Computed values

- rhombohedral WTaAgO6 (R3): r2SCAN mean atomic volume 12.9 A^3/atom
- LiSrSb (Pnma): PBE volumetric mass density 4.33 g/cm^3, formation energy ΔE_cp relative to the most competing phases -80 meV atom⁻¹, cohesive energy E_c 2.94 eV atom⁻¹
- triclinic Au2Ni2Cu3O8 (P-1): r²SCAN+U calculated band gap E_g 0.18 eV
- tetragonal TlNaO2 (I41/amd): AFQMC on cohesion (with the RPA's size correction) cohesive energy from auxiliary-field quantum Monte Carlo 3.43 eV atom⁻¹, correlation fraction of the cohesive energy (E_coh^corr/E_coh) 56 %
- cubic disodium hexabromoplatinate (Fm-3m): r²SCAN with spin-orbit coupling VBM spin splitting (r2SCAN) 0.000 meV, r2SCAN-calculated Rashba SOC parameter α of the VB edge 0.00 eV Å, r2SCAN spin splitting at the conduction band minimum 0.000 meV, Rashba coupling strength α_R at the bottom of the conduction band in r2SCAN 0.00 eV Å, valley splitting Δ_v of the valence band edge at the r²SCAN level 0.000 meV
- orthorhombic diantimony tritelluride (Cmcm): r²SCAN+D4 mean atomic volume 30.4 A^3/atom [expt.: Sb2Te3 (R-3m): volume 31.97 Å³/atom (302 K, diffraction)]
- cubic Pd6ThCa (Fm-3m): r2SCAN mean atomic volume 17.6 A^3/atom
- La2CuSbS5 (Ima2): HSE06 calculated band gap E_g 2.01 eV [expt.: band gap 2.06 eV]
- orthorhombic FeBrF2 (C2221): a study of an altermagnet's splitting in HSE06 (with r²SCAN+U's k-mesh correction) (remark: from a coarse k-mesh) HSE06-calculated average altermagnetic (AM) splitting of opposite-spin bands 0.049 eV
- CsLaTa2O7 (P4/mmm): r2SCAN total magnetic moment per atom 0.00 μB per atom
- cubic MoLa2H6 (Fm-3m): r²SCANh calculated minimum direct band gap 1.38 eV, volumetric mass density 5.78 g/cm^3
- orthorhombic USbO5 (Pmma): PBE calculated band gap E_g 0.00 eV